First-principles data

zinc-blende Si0.5Ge0.5 (space group F-43m) / PET-MAD-S 1.6 (machine-learned potential) (remark: without LO-TO splitting) / highest-frequency Γ mode without LO–TO splitting 411 cm⁻¹ [experimental value: Si0.5Ge0.5 (diamond-type random alloy, Fd-3m): highest zone-centre phonon = 490 cm⁻¹ (film, 300 K, Raman scattering)]
ordered In0.75Ga0.25Se0.75S0.25 (space group P3m1), +1.6% (0001) biaxial strain / PBE+D3(BJ) (remark: without LO-TO splitting) / highest-frequency Γ mode without LO–TO splitting 267 cm⁻¹
Ta2O5 (space group Cmmm), uniaxial strain ∥ [010]: -1% / GGA-PBE (remark: without LO-TO splitting) / highest-frequency Γ mode without LO–TO splitting 851 cm⁻¹
TaHfN (space group P4/nmm) / PET-OMAD-S (machine-learned potential) (remark: without LO-TO splitting) / highest-frequency Γ mode without LO–TO splitting 494 cm⁻¹
ordered Sn0.125Ge0.875 (space group P-43m) / SevenNet-l3i5 (machine-learned potential) (remark: without LO-TO splitting) / highest-frequency Γ mode without LO–TO splitting 227 cm⁻¹ [experimental value: Sn0.125Ge0.875 (alloy, diamond cubic, biaxially strained, Fd-3m): highest zone-centre phonon = 291.1 cm⁻¹ (film, 300 K, Raman spectroscopy)]
SrCu2O3 (space group Cmmm) / PET-OMat-S (machine-learned potential) (remark: without LO-TO splitting) / highest-frequency Γ mode without LO–TO splitting 577 cm⁻¹
CuI2, sheet / vdW-DF-C09 (remark: without LO-TO splitting) / highest-frequency Γ mode without LO–TO splitting 206 cm⁻¹
LaTiO2Te (space group P4/mmm) / MACE-MPA-0 (machine-learned potential) (remark: without LO-TO splitting) / highest-frequency Γ mode without LO–TO splitting 319 cm⁻¹
cubic perovskite BaTiO3, uniaxial strain ∥ [110]: +0.5% / GGA-PBEsol (remark: without LO-TO splitting) / highest-frequency Γ mode without LO–TO splitting 466 cm⁻¹ [experimental value: unstrained BaTiO3 (tetragonal perovskite, P4mm): highest zone-centre phonon = 520 cm⁻¹ (powder, 300 K, Raman spectroscopy)]
ScGaO3 (space group R3c), on the lattice of InGaO3 / PET-OMAD-S (machine-learned potential) (remark: without LO-TO splitting) / highest-frequency Γ mode without LO–TO splitting 595 cm⁻¹
ordered ZnSe0.5Te0.5 (space group R3m), -2% (0001) biaxial strain / Stillinger-Weber (force field) (remark: without LO-TO splitting) / highest-frequency Γ mode without LO–TO splitting 322 cm⁻¹
Hf2Zr3Ti2N7 (space group C2/m) / SevenNet-0 (machine-learned potential) (remark: without LO-TO splitting) / highest-frequency Γ mode without LO–TO splitting 562 cm⁻¹
ordered AlAs0.5Sb0.5 (space group P-4m2) / PET-MAD-S 1.6+D3(BJ) (machine-learned potential) (remark: without LO-TO splitting) / highest-frequency Γ mode without LO–TO splitting 363 cm⁻¹
B2 TiPd / GGA-PBE (remark: without LO-TO splitting) / highest-frequency Γ mode without LO–TO splitting 164 cm⁻¹
Rb2CaH4 (space group I4/mmm), (110) biaxial strain, ε∥ = -3%, ε⊥ = 0 / PET-MAD-S 1.6 (machine-learned potential) (remark: without LO-TO splitting) / highest-frequency Γ mode without LO–TO splitting 1248 cm⁻¹
BN, 2D form / LDA (remark: without LO-TO splitting) / highest-frequency Γ mode without LO–TO splitting 1388 cm⁻¹
ordered Ge0.2Si0.8C (space group R3m) / PET-OMat-S (machine-learned potential) (remark: without LO-TO splitting) / highest-frequency Γ mode without LO–TO splitting 904 cm⁻¹
MgPtZn (space group Imma) / SevenNet-l3i5 (machine-learned potential) (remark: without LO-TO splitting) / highest-frequency Γ mode without LO–TO splitting 291 cm⁻¹
GeZnO2 (space group P4mm) / rVV10 (remark: without LO-TO splitting) / highest-frequency Γ mode without LO–TO splitting 536 cm⁻¹
AgAl (space group P-6m2), uniaxial strain ∥ [0001]: +0.8% / GGA-PBE (remark: without LO-TO splitting) / highest-frequency Γ mode without LO–TO splitting 243 cm⁻¹
MgGa2GeN4 (space group I-4), +1.5% (001) biaxial strain / GGA-PBEsol (remark: without LO-TO splitting) / highest-frequency Γ mode without LO–TO splitting 681 cm⁻¹
dhcp Al, +2% (0001) biaxial strain / GGA-PBE (remark: without LO-TO splitting) / highest-frequency Γ mode without LO–TO splitting 317 cm⁻¹
RbPb2PBr2 (space group P-6m2), +1% biaxial strain in the (0001) plane / GGA-PBE (remark: without LO-TO splitting) / highest-frequency Γ mode without LO–TO splitting 192 cm⁻¹
TaIr3 (space group Pm-3m), with the lattice vectors of HfIr3 / PET-OMat-S (machine-learned potential) (remark: without LO-TO splitting) / highest-frequency Γ mode without LO–TO splitting 156 cm⁻¹